Calculated properties

- A-type lanthanum sesquioxide: r2SCAN+U atomic volume 16.4 Å^3/atom; vs measured: La2O3 (Ia-3): volume 18.62 Å³/atom (diffraction)
- AlVO4 [P3121]: r²SCAN atomic volume 15.4 Å^3/atom